Calculated properties

[PET-MAD-S 1.6 (machine-learned potential)] CuAu-I ordered In₀.₅Ga₀.₅As in #115, +3% uniaxial strain along [110] (remark: without LO-TO splitting): maximum zone-center phonon frequency (no LO-TO splitting) = 236 1/cm
[PBE+D3(BJ)] ordered GaSe₀.₅S₀.₅ in #160, +1.12% shear strain between [1-100] and [0001]: calculated lowest direct band-gap energy E_dir = 1.141 eV
[DFT (r2SCAN)] RuWO₅ in #38 (remark: doubtful: it includes the strain energy of another functional's geometry): enthalpy of formation = -1.7 eV/atom
[DFT (PBEsol)] Sc₄Al₃N₇ in #8: harmonic mean of the directional hole effective masses = 0.419 m0
[DFT (PBE)] CsCl-type cesium bromide, +2.4% biaxial strain in the (110) plane: E(ε) − E(0) = 2.818 meV per atom, half-trace of the in-plane stress tensor (compression negative) = 0.447 GPa
[LAK] HfTi₂SiO₈ in #47, at 5 GPa: harmonic mean of the directional hole effective masses = 2.269 m0
[DFT (PBEsol)] AgCuAu in #107: V/N = 15 Å³/atom
[PET-OMat-S (machine-learned potential)] MnN2O6 in Pa-3, -2% uniaxial strain along [111]: V/N = 13 Å³/atom; vs expt.: unstrained MnN2O6 (Pa-3): volume 11.85 Å³/atom (diffraction)
[WC] L12 trinickel silicide: ⟨vF⟩ = 1.680 10⁵ m/s
[DFT (PBEsol)] YInAlN₃ in #12: crystallographic density Dx = 6.287 g/cc, nearest-neighbor distance averaged over all atoms = 2.141 Å, lattice parameter along the a axis = 14.09 Å, b-axis length = 3.281 Å, length of lattice vector c = 6.430 Å, β angle of the conventional unit cell = 104.2 degrees
[SevenNet-l3i5 (machine-learned potential)] LiCrPBr in #156: V/N = 19 Å³/atom
[DFT (PBEsol)] FePd3Co3Al in P-4m2: enthalpy of formation = -0.1 eV/atom
[SevenNet-l3i5 (machine-learned potential)] hcp aluminum, -2.4% biaxial strain in the (0001) plane, other dimensions held: lowest optical-branch frequency at the BZ center (negative for an imaginary mode) = 136.8 1/cm
[DFT (PBEsol)] CoNi₂Cu₂ in #160, at 15 GPa: net magnetic moment μ = 0.4 Bohr magnetons per atom
[DFT (r2SCAN)] TaNbO₅ in #10, +2.4% biaxial strain in the (001) plane (remark: doubtful): CBM effective mass = 1.37 m0
[DFT (r2SCAN)] TiCu in #221, on the lattice of ScCu: calculated bandgap energy = 0.0 eV
[DFT (PBE)] HfWSiPd in #47: V/N = 16 Å³/atom
[PBE+D3(BJ)] zirconium tribromide in #193, +0.8% biaxial strain in the (11-20) plane: E(ε) − E(0) = 0.662 meV per atom, half-trace of the in-plane stress tensor (compression negative) = 0.408 GPa
[DFT (PBE)] ordered Hg₀.₅Zn₀.₅Se in #156, at 1 GPa (remark: without LO-TO splitting): maximum zone-center phonon frequency (no LO-TO splitting) = 202 1/cm
[r2SCAN+D3(BJ)] Bi₅SbSe₄Te₅ in #156: V/N = 32 Å³/atom
[DFT (PBE)] WMoO6, sheet, +2.4% biaxial strain in its plane (remark: doubtful): shortest W–neighbor distance in the first coordination shell = 1.689 Å
[DFT (PBE)] Co₂OS in #115, spins ferromagnetic: calculated bandgap energy = 0.0 eV
[PBE+U] Na₃Mn₂TaO₆ in #70: net magnetic moment μ = 0.0 Bohr magnetons per atom
[DFT (r2SCAN)] ordered Mg₀.₅Zn₀.₅O in #166: V/N = 10 Å³/atom
[MACE-MPA-0+D3(BJ) (machine-learned potential)] In₂GaAlO₆ in #8: lowest optical-branch frequency at the BZ center (negative for an imaginary mode) = 59.50 1/cm
[WC] PtPdNi₂Ge₄ in #6: calculated bandgap energy = 0.0 eV
[PET-MAD-S 1.6 (machine-learned potential)] ordered Cs₀.₅Na₀.₅F in #123: V/N = 22 Å³/atom
[DFT (PBEsol)] Pb4SnS4Te in R3m, +4.5% uniaxial strain along [010]: V/N = 27 Å³/atom
[DFT (PBEsol)] La₂TaAsO₈ in #8: shortest O–neighbor distance in the first coordination shell = 1.787 Å, maximum first-shell O–neighbour separation r_max = 1.980 Å
[DFT (PBEsol)] monoclinic gallia, +1.5% biaxial strain in the (010) plane: E(ε) − E(0) = 4.784 meV per atom, half-trace of the in-plane stress tensor (compression negative) = 5.038 GPa
[CHGNet 0.3.0 (machine-learned potential)] AgBiCrMoO₈ in #82, -3% biaxial strain in the (110) plane: E(ε) − E(0) = 6.652 meV per atom, half-trace of the in-plane stress tensor (compression negative) = -2.619 GPa
[DFT (PBEsol)] CoNiSi₂ in #25: net magnetic moment μ = 0.1 Bohr magnetons per atom